* Cd1 Mg1 S1 Se1 (11$\bar{2}$0) surface (P3m1), 16.7 Å thick film: HSE06@PBE conduction band minimum below the vacuum level 3.87 eV
* tungsten hemiboride (I4/mcm), Mo$_{\mathrm{W}}$ center, 1-in-16 doping, with -2% equibiaxial strain parallel to (001): PBE average DOS within approximately ±0.4 eV of the Fermi level 0.552 states/eV per atom
* xenotime yttrium(III) phosphate (110) surface, 4.9 Å thick film: r2SCAN+rVV10 conduction band minimum below the vacuum level 2.60 eV
* B2 RuAl (Pm-3m), Si substituting for Al, 1 in 16: SevenNet-l3i5 (machine-learned potential) energy of substitution -0.42 eV
* Ge1 Si1 Ti2 (010) surface (P$\bar{6}$m2), 3.5 Å thick film: revPBE (remark: doubtful: it includes the strain energy of another functional's geometry) E$_{surf}$ 1.29 J/m2
* L10 CoPt (110) surface (P4/mmm), 7.6 Å thick film: rVV10 average DOS within approximately ±0.2 eV of the Fermi level 1.525 states/eV per atom, spin polarization around the Fermi energy -63.77 %, largest atomic spin magnetic moment 2.005 μB
* Co2 Rh1 (P3m1), Ni$_{\mathrm{Rh}}$ center (site 2 of 4), x_Ni = 25%: PBEsol (remark: doubtful) average DOS within approximately ±0.4 eV of the Fermi level 1.148 states/eV per atom, total spin magnetic moment of the cell 15.68 μB
* La1 Ni2 P2 (I4/mmm), Zn$_{\mathrm{Ni}}$ center, 1 out of 10: PBE a-axis lattice constant 3.932 Å, cell length c 10.51 Å, average distance from the dopant site to its 4 nearest neighbors 2.403 Å, change in average atomic volume 4.719 %
* Ag1 In1 (11$\bar{2}$0) surface (P3m1), 6.2 Å thick film: PBEsol vacuum work function 4.29 eV
* titanium orthosilicate (100) surface (Cmmm), 12.6 Å thick film: PBEsol IP 7.56 eV
* orpiment (arsenious sulfide), two-dimensional (2D) nanosheet, 2-layer: r2SCAN+D3(BJ) energy of cleavage 0.33 J/m2
* wurtzite ZnO (P63mc), (10-10) surface, 8.4 Å film: PBEsol conduction band minimum below the vacuum level 4.86 eV [experiment: electron affinity = 4.6 eV ((10-10) face)]
* Hg4S2SeTe (Cm): LDA theoretical energy gap 0.00 eV
* cadmium monoantimonide (001) surface (Pbca), 17.1 Å thick film: PBEsol IP 4.43 eV
* epsilon-dititanium nitride, neutral Vac$_{\mathrm{Ti}}$ center, 24-atom supercell, N-rich conditions: optB88-vdW (remark: doubtful: it includes the strain energy of another functional's geometry) formation energy 1.51 eV
* Co1 Cu4 Ni1 (R$\bar{3}$m): PBEsol average DOS within approximately ±0.4 eV of the Fermi level 1.089 states/eV per atom, spin polarization around the Fermi energy -48.08 %, largest atomic spin magnetic moment 1.503 μB
* rock-salt SnAs (Fm-3m): PBEsol a-axis lattice constant 5.717 Å, D$_{calc}$ 6.881 g/cm^3, ⟨d$_{NN}$⟩ 2.859 Å, shortest nearest-neighbor distance 2.859 Å [experiment: a = 5.72 Å (rock-salt)]
* Ba1 Ni1 O6 Sr1 W1 (F$\bar{4}$3m): PBEsol0 largest atomic spin magnetic moment 1.727 μB
* tetragonal strontium nickel tungstate (100) surface, 5.6 Å thick film: PBE (remark: not the ground state) conduction band minimum below the vacuum level 3.52 eV
* zinc tin nitride (11$\bar{2}$0) surface (R3m), 8.5 Å thick film: PBEsol IP 5.00 eV
* Al2 N5 Sc2 Y1 (R3m): PBE a-axis lattice constant 3.147 Å, cell length c 38.16 Å
* Al3 Ga2 In1 N6 (Cm): PBEsol formation energy -0.96 eV atom⁻¹
* Hg1 Te2 Zn1 (11$\bar{2}$0) surface (R3m), 8.9 Å thick film: r2SCAN+D4 (remark: doubtful: it includes the strain energy of another functional's geometry) E$_{surf}$ 0.27 J/m2
* In1 N5 Sc4 (010) surface (Immm), 9.0 Å thick film: PBEsol E$_{surf}$ 1.21 J/m2